Task: estimate the r²SCAN+U result for NaCo2(SeO4)2(OH)2 (P-1).
Answer: net spin moment 0.00 μ_B/atom

Q: What does r²SCAN+rVV10 give for Na3VCl6 (P21/c)?
A: The mean atomic volume is 21.9 A^3/atom.

Q: What does HSE06 hybrid DFT give for TlSrHfTaO6 (F-43m)?
A: The computed direct band gap is 3.09 eV.

Q: What does r2SCAN meta-GGA give for LiCaSbO4 (P2/m)?
A: The formation energy from the elements is -2.26 eV/atom.

Q: What does r2SCAN meta-GGA give for Ni2As (P-62m)?
A: The net spin moment is 0.00 μ_B/atom.

Task: estimate the r2SCAN meta-GGA result for Sr2RuTcO6 (Cmcm).
Answer: formation energy from the elements -2.23 eV/atom

Task: estimate the r2SCAN meta-GGA result for NaBaInSb2 (I-4m2).
Answer: formation energy from the elements -0.75 eV/atom

Q: What does HSE06 hybrid DFT give for Mg2Cd2TeS3 (Pmc21)?
A: The computed bandgap is 1.92 eV.

Q: What does r2SCAN meta-GGA give for LaAl2Ge2 (P-3m1)?
A: The formation energy from the elements is -0.55 eV/atom.

Task: estimate the DFT (PBE) result for HfTa2Ni2Si3 (Cmcm).
Answer: mean atomic volume 14.4 A^3/atom

Task: estimate the r2SCAN meta-GGA result for NbIr3 (Pm-3m).
Answer: D_calc 18.75 g cm⁻³, E_compound − E_competing phases 9 meV/atom, cohesion energy 7.63 eV/atom and electronic DOS g(E_F) 0.31 per eV per atom
In the lab, NbIr3 (Pm-3m) shows a density of 18.8 g/cm³ (L12).

Task: estimate the r2SCAN meta-GGA result for Na4FeO3 (Cc).
Answer: formation energy from the elements -1.48 eV/atom
As measured, it has a formation enthalpy of -1206 kJ/mol (298 K, acid solution calorimetry).

Task: estimate the PBE0 result for Li2BeOF2 (R3m).
Answer: mean atomic volume 7.5 A^3/atom

Q: What does r²SCAN+rVV10 give for calcite-type gallium orthoborate (R-3c)?
A: The net spin moment is 0.00 μ_B/atom.

Q: What does r2SCAN meta-GGA give for Pt2Cu3Al3 (Pn-3m)?
A: The formation energy from the elements is -0.59 eV/atom.

Q: What does r2SCAN meta-GGA give for BaZn2Bi2 (Pnma)?
A: The mean atomic volume is 29.9 A^3/atom.

Q: What does rev-vdW-DF2 give for 1T-titanium(IV) telluride (P-3m1)?
A: The mean atomic volume is 26.5 A^3/atom.
As measured, it has a volume of 26.76 Å³/atom (diffraction).

Task: estimate the r²SCAN+U result for BaCo2O4 (Imm2).
Answer: net spin moment 0.00 μ_B/atom

Task: estimate the r2SCAN meta-GGA result for W2FeSi2 (Immm).
Answer: formation energy from the elements -0.08 eV/atom

Task: estimate the the Hubbard-I limit (on PBEsol, with multiplets scaled as the lanthanides' are) result for URu2Si2 (I4/mmm).
Answer: f-ion valence in the Hubbard-I approximation 4 and energy cost of promoting an electron from the occupied bands into the f states within Hubbard-I 0.6 eV

Task: estimate the r²SCAN, on the structure from r²SCAN result for Mg3AsN (Imma).
Answer: ε_∞ (r2SCAN) 8.52

Q: What does the learned potential PET-OMATPES, at its own relaxed structure and not DFT's give for UO3H3Br (R3m)?
A: The equilibrium volume predicted by a machine-learned interatomic potential is 12.08 A^3/atom, the MLFF-predicted E_form after MLFF relaxation is -1.804 eV/atom and the energy relative to competing phases from a machine-learning potential at its own optimized geometries is 91 meV/atom.

Task: estimate the r2SCAN meta-GGA result for Li4B3N3Se2 (R32).
Answer: net spin moment 0.00 μ_B/atom

Q: What does r2SCAN meta-GGA give for zinc gallium oxide spinel?
A: The ε_elec from r2SCAN is 3.85.
In the lab, it shows an electronic permittivity of 3.78 (single crystal, infrared ellipsometry).